Calculated properties

When AuCuSb2 in P-3m1 is calculated with PBEsol+D3, the calculated bandgap energy is 0.00 eV. When a (010)-oriented surface of β-ZrSi (19.9 Å film) is calculated with PBE, the calculated bandgap energy is 0.00 eV. Measurements on bulk ZrSi (B27, Pnma) find a band gap of 0 eV (metallic, no gap). When a (110)-oriented surface of RuAl2 in I4/mmm (8.8 Å film) is calculated with PBEsol, the calculated bandgap energy is 0.00 eV. As measured, bulk RuAl2 (Fddd) has a band gap of 0.3 eV (polycrystal, 95% dense, Arrhenius fit of resistivity above 500 K). We ran PBE on a 2D slab of NbSnS4 in C2/m (1 layer) and found that its calculated bandgap energy is 0.00 eV.